| crystal | space group | system | measured | functional | remark | result |
|---|---|---|---|---|---|---|
| TaWB$_2$ | Amm2, orthorhombic | (111) slab | - | RPBE | on the TaB side of (111), with the saddle 0.16 eV below the gas | barrier to splitting gaseous H2O in RPBE 0.00 eV |
| Zr$_7$In$_3$N$_2$ | Cmmm, orthorhombic | Sc in dilute solid solution | - | DFT-r2SCAN | - | heat of solution of Sc -0.90 eV; heat of solution of Sc at saturation -0.14 eV; change of volume by one atom of Sc -0.7 Å³ |
| Zn4Te3Se | Pmm2 | - | - | r2SCAN+rVV10 | - | shear modulus 26 GPa; Young's modulus 68 GPa |
| Ba$_{24}$TiV$_7$O$_{40}$ | I-4m2, tetragonal | - | - | r2SCAN+U | the magnetic order is undecided | magnetic moment 0.01 μB per atom |
| Mg$_2$Ti$_3$O$_8$ | P6$_3$mc, hexagonal | - | - | DD-r2SCANH | - | theoretical band gap 5.15 eV |
| CdSnBiSb | R3m, rhombohedral | (11-26) slab | - | RPBE | - | surface energy 0.16 J/m² |
| ordered Zr$_{0.75}$Ti$_{0.25}$N | R-3m, rhombohedral | O at an interstitial site ($\mathrm{O_{i}}$) | - | DFT-r2SCAN | - | binding energy of one added O atom 0.60 eV; volume that one added O atom takes up 11.2 Å³; change of the cell's net moment with one O atom added 0.00 μB |
| AuSeO$_3$ | P-1, triclinic | - | - | r2SCAN+D4 | - | density 6.91 g/cm³; energy above competing phases 27 meV/atom |
| Pr$_2$Ir$_3$Al$_9$ | Cmcm, orthorhombic | - | - | DFT-r2SCAN | - | bulk modulus 134 GPa; shear modulus 88 GPa; Young's modulus 216 GPa |
| monoclinic ZrO$_2$ | P2$_1$/c, monoclinic | W at the Zr position ($\mathrm{W_{Zr}}$) | - | the study of a defect in HSE06 (with r2SCAN's lattice and size correction) | - | defect's donor level by HSE06, below the conduction-band bottom 1.85 eV; defect's acceptor level by HSE06, above the valence-band top 5.05 eV; defect's deepest level by HSE06, from the nearer band edge 2.43 eV |
| BaDyCuTe$_3$ | Cmcm, orthorhombic | - | - | DFT-HSE06 | 4f levels left out | theoretical least direct gap 1.44 eV; theoretical band gap with spin-orbit coupling 0.91 eV |
| Sc$_5$N$_4$ | C2/m, monoclinic | - | - | DFT-r2SCAN | - | density 4.04 g/cm³; energy above competing phases 3 meV/atom; cohesive energy 6.32 eV/atom; states at Fermi level 0.22 per eV per atom |
| GeAs$_2$Se$_4$ | R-3m, rhombohedral | Na at the Ge position ($\mathrm{Na_{Ge}}$) | - | a hydrogen-like model (on r2SCAN+rVV10's band mass) | a hydrogen-like estimate | defect's acceptor level, above the valence-band top 0.00 eV; defect's deepest level, from the nearer band edge 0.00 eV |
| GaGeO3 | P-31m | - | - | DFT-r2SCAN | - | density 5.05 g/cm³; energy above competing phases 46 meV/atom; cohesive energy 4.82 eV/atom |
| Nd$_2$PtSi$_2$ | C2/m, monoclinic | - | - | DFT-r2SCAN | - | bulk modulus 93 GPa |
| CuSi$_{23}$O$_{48}$ | C2, monoclinic | - | - | r2SCAN0 | the magnetic order is undecided | largest atomic moment 1.21 μB; magnetisation 0.04 T |
| YRh$_6$Sb$_4$ | P-6m2, hexagonal | - | - | DFT-r2SCAN | - | magnetic moment 0.00 μB per atom |
| scheelite-type BaMoO4 | I41/a | - | volume 16.67 Å³/atom (298 K, diffraction) | DFT-r2SCAN | - | volume 16.8 Å³ per atom |
| orthorhombic perovskite TbCoO$_3$ | - | - | volume 10.42 Å³/atom (diffraction) | r2SCANh | - | volume 10.2 Å³ per atom |
| Cs$_2$Pd$_3$Se$_4$ | Fmmm, orthorhombic | neutral Pd vacancy ($\mathrm{V_{Pd}}$), μ_Pd at the Pd-rich limit | - | r2SCAN+rVV10 | - | formation energy 2.20 eV |
| Th$_2$Pd | I4/mcm, tetragonal | (001) slab | - | RPBE | - | adsorption energy of C by RPBE 1.18 eV |
| La$_3$Te$_2$S | P-3m1, trigonal | - | - | DFT-r2SCAN | - | surface energy of the lowest termination of the easiest face 0.49 J/m²; work function of the lowest termination of the easiest face 2.67 eV |
| LaMoGe3 | P63/mmc | - | - | DFT-r2SCAN | - | volume 19.9 Å³ per atom |
| delafossite CuNbN$_2$ | - | - | optical gap 1.3 eV (optical absorption onset) | DFT-HSE06 | - | theoretical band gap 1.16 eV |